First-principles data

Ga4SSeTe4 [R3m] was studied in rev-vdW-DF2, where its near-Fermi-level density of states (DOS, window half-width ≈ 0.2 eV) equals 0.385 states/eV per atom.
Bi2Fe [No. 140] (spins 90° spiral) was studied in PBEsol, where its near-Fermi-level density of states (DOS, window half-width ≈ 0.4 eV) equals 1.077 states/eV per atom and its highest spin moment of any atom equals 2.315 μ_B.
C2H6Zn [No. 14] (at 1 GPa) was studied in rVV10, where its cell volume per atom equals 8.9 Å^3/atom.
Within PBEsol+DMFT, Mn3Sb [No. 63] (on the lattice of Mn3As) is found to have a calculated band gap of 0.00 eV.
Al3Co2Fe2Si [No. 123] (P4/mmm order with 8% unlike pairs) was studied in N12 (remark: doubtful: it includes the strain energy of another functional's geometry), where its ΔEf equals -0.67 eV/atom.
PbGe2Si3N8 [Pm] was studied in SCAN (remark: doubtful), where its direction-averaged hole mass mh (harmonic mean) equals 1.911 m0.
Within PBEsol, alpha-lithium nitride (-2% biaxial strain in the (0001) plane) is found to have a static relative permittivity of 10.6. As measured, unstrained Li3N (P6/mmm) has a static permittivity of 10.5 (in the basal plane, infrared reflectivity).
Co3SiU2 [No. 194] (+3.6% biaxial strain in the (0001) plane) was studied in LDA, where its net spin moment equals 0.05 μB/atom.
CrPt [No. 51] (on the lattice of VPt) was studied in LDA, where its calculated band gap equals 0.00 eV.
Within rev-vdW-DF2, Pt3SeS5 [R3] is found to have a ΔEf of -0.46 eV/atom.
Within mBEEF, Cu3FeHf4 [No. 47] is found to have a near-Fermi-level density of states (DOS, window half-width ≈ 0.2 eV) of 0.886 states/eV per atom.
Within PBEsol, Co5Ru4 [No. 139] is found to have a cell volume per atom of 11.5 Å^3/atom.
tetragonal β-bismuth oxide was studied in r2SCAN, where its isotropic shear modulus μ (Hill approximation) equals 30.05 GPa, its E_VRH equals 70.18 GPa, its elastic tensor component C11 equals 70.63 GPa, its elastic tensor component C12 equals 21.19 GPa and its elastic tensor component C13 equals 13.80 GPa. In experiments on Bi2O3 (β (tetragonal)), the Young's modulus is 90 GPa (490 nm film on fused quartz, (021) oriented, nanoindentation).
Within PBEsol, BaIrO6Pt [No. 149] is found to have a net spin moment of 0.16 μB/atom.
C6Cl2N2S4 [P21/c] (at 8 GPa) was studied in r2SCAN+D3(BJ)-ATM, where its calculated band gap equals 0.32 eV.
Within r2SCAN, Co2Fe3Mn6Ni [No. 8] (+1% biaxial strain in the (001) plane) is found to have a cell volume per atom of 10.3 Å^3/atom.